DFT results

When bismuth dioxide (C2/c, No. 15) is calculated with PET-OMat-S (machine-learned potential), the atomic volume is 14.9 Å^3/atom. As measured, it has a volume of 13.98 Å³/atom (diffraction).
We ran TM on MoSi (Pm3̄m, No. 221) and found that its atomic volume is 13.8 Å^3/atom.
When SiCN₂ (Pmn2₁, No. 31) (+1% biaxial strain parallel to (001)) is calculated with DFT-PBEsol, the atomic volume is 9.0 Å^3/atom.
We ran DFT-r2SCAN on Ag₂B (Pnnm, No. 58) and found that its atomic volume is 15.2 Å^3/atom.
When Ga₂InN₂As (P3m1, No. 156) (+2.4% biaxial strain parallel to (101̄0)) is calculated with SevenNet-l3i5 (machine-learned potential), the atomic volume is 17.1 Å^3/atom.
When ordered Cd₀.₂Hg₀.₄Zn₀.₄Se (I4̄m2, No. 119) (+1% biaxial strain parallel to (001)) is calculated with Stillinger-Weber (force field), the atomic volume is 26.0 Å^3/atom.
We ran SevenNet-l3i5 (machine-learned potential) on IrPdGeSi (Cmmm, No. 65) (remark: doubtful: it relaxed to a cell whose proportions differ from the given one's by over 8%) and found that its atomic volume is 15.3 Å^3/atom.
When ordered In₀.₂₅Al₀.₇₅As₀.₅Sb₀.₅ (R3m, No. 160) (external pressure of 1.5 GPa) is calculated with revTPSS, the atomic volume is 26.9 Å^3/atom.